Computed values

Experiment gives undoped GaN (P63mc) a band gap of 3.34 eV.
Task: estimate the DFT-HSE06 result for Eu substituting for Ga in GaN (space group Cmc21) (under -1.2% of biaxial strain in the (11-20) plane, 25% Eu).
Answer: calculated widest gap in the density of states around EF 1.746 eV, calculated electronic gap between occupied and empty levels 1.746 eV, net spin magnetization integrated over the cell 6 μB and largest on-site spin moment 5.935 μB

Q: What does DFT (LDA) give for Rb4GaVF12 (space group P-3m1)?
A: The calculated widest gap in the density of states around EF is 1.151 eV and the calculated electronic gap between occupied and empty levels is 1.151 eV.

Q: What does DFT-PBE give for an In-for-Zr substitution (In(Zr)) in a sheet of HfZrN2Cl2 (1 in 4)?
A: The calculated widest gap in the density of states around EF is 1.617 eV and the calculated electronic gap between occupied and empty levels is 0.526 eV.

Q: What does SCAN give for a Cl-for-S substitution (Cl(S)) (site 1 of 5) in Zn6S5Se (space group P3m1) (20% Cl)?
A: The calculated widest gap in the density of states around EF is 0.773 eV and the calculated electronic gap between occupied and empty levels is 0.000 eV.

In experiments on Na3Sb (hexagonal, P63/mmc), the band gap is 1.1 eV (n-type photocathode).
Task: estimate the DFT-PBE result for a neutral native Sb interstitial (Sb(i)) in sodium antimonide (space group Cmcm) (under -1.2% of biaxial strain in the (11-20) plane, 32-atom cell).
Answer: calculated widest gap in the density of states around EF 0.236 eV and calculated electronic gap between occupied and empty levels 0.000 eV

Task: estimate the DFT-PBEsol result for a 2D form of gallium(II) sulfide.
Answer: calculated widest gap in the density of states around EF 2.488 eV and calculated electronic gap between occupied and empty levels 2.488 eV

Task: estimate the DFT-PBEsol result for Ca2Mg4AsBi3 (space group P3m1).
Answer: calculated widest gap in the density of states around EF 0.467 eV and calculated electronic gap between occupied and empty levels 0.467 eV

Task: estimate the WC result for GaSc3N4 (space group Pmmm).
Answer: calculated widest gap in the density of states around EF 0.423 eV and calculated electronic gap between occupied and empty levels 0.423 eV

Task: estimate the DFT-HSE06 result for MgZnSSe (space group P3m1).
Answer: calculated widest gap in the density of states around EF 2.958 eV and calculated electronic gap between occupied and empty levels 2.958 eV

Task: estimate the HSE06@PBE result for a N-for-O substitution (N(O)) (site 4 of 4) in LaYNb2O8 (space group C2) (1 in 16).
Answer: calculated widest gap in the density of states around EF 2.772 eV, calculated electronic gap between occupied and empty levels 2.085 eV, net spin magnetization integrated over the cell 1 μB and largest on-site spin moment 0.245 μB

Q: What does DFT-PBEsol give for a neutral O monovacancy (V(O)) (next to 2 Hf and 1 Sn) in HfSnO4 (space group Cmmm) (under +3% of biaxial strain in the (001) plane ({001} on the underlying tetragonal axes), 24-atom cell)?
A: The calculated widest gap in the density of states around EF is 1.927 eV and the calculated electronic gap between occupied and empty levels is 1.927 eV.

Q: What does DFT-PBEsol give for a Cd-for-Zn substitution (Cd(Zn)) (next to 3 S and 1 Se) in Zn2SSe (space group P3m1) (1 in 18)?
A: The calculated widest gap in the density of states around EF is 1.441 eV and the calculated electronic gap between occupied and empty levels is 1.441 eV.